Simulation summary

At the PBE level, NbSi8Ti3 (Cm) shows a volume per atom of 14.5 Å^3/atom. At the PBE+D3(BJ) level, Cd2PCl (R3m) shows an enthalpy of formation of -0.39 eV atom⁻¹. According to MACE-MPA-0 (machine-learned potential), NbO8Ta2Ti (Immm) (under 4 GPa pressure) has a volume per atom of 11.6 Å^3/atom. At the LDA level, AlO3Ti (R3c) shows a DOS near EF (about ±0.2 eV) of 0.509 states/eV per atom, a spin polarization near EF of 95.53 % and a max. atomic spin moment ms of 0.856 Bohr magnetons. In the lab, Ga0.5In0.5As (alloy, F-43m) at ambient pressure shows a band gap of 0.81 eV. At the revTPSS level, CuAu-I ordered InGaAs2 (P-4m2) (at 6 GPa) shows a calculated direct band gap of 0.453 eV. At the PET-OMat-S (machine-learned potential) level, CSn (P3m1) shows a volume per atom of 16.9 Å^3/atom. According to SevenNet-l3i5 (machine-learned potential), Nb2Se5 (I4/mmm) has an enthalpy of formation of -0.30 eV atom⁻¹. According to PBEsol, CoFe3 (Cmmm) (+0.8% [100] uniaxial strain) has a DOS near EF (about ±0.2 eV) of 0.886 states/eV per atom, a mean carrier speed at the Fermi energy of 3.184 10⁵ m/s, a spin polarization near EF of -7.47 %, a max. atomic spin moment ms of 2.413 Bohr magnetons, a strain energy of 0.326 meV/atom and a uniaxial tensile stress (negative in compression) of 1.301 GPa. According to PBE, Te2W (Pa-3) has a DOS near EF (about ±0.4 eV) of 1.282 states/eV per atom. According to SevenNet-l3i5 (machine-learned potential), Pd2Si3 (P-3m1) (remark: doubtful: it relaxed to a cell whose proportions differ from the given one's by over 8%) has a volume per atom of 15.9 Å^3/atom. According to PBE, Ag2AsClTl2 (Pmn21) (+1% [001] uniaxial strain) has a volume per atom of 29.0 Å^3/atom. As measured, AuSn (P63/mmc) has a formation enthalpy of -30.5 kJ/mol (at 273 K, by metal solution calorimetry). At the PBE level, delta-AuSn (P63/mmc) shows an enthalpy of formation of -0.19 eV atom⁻¹.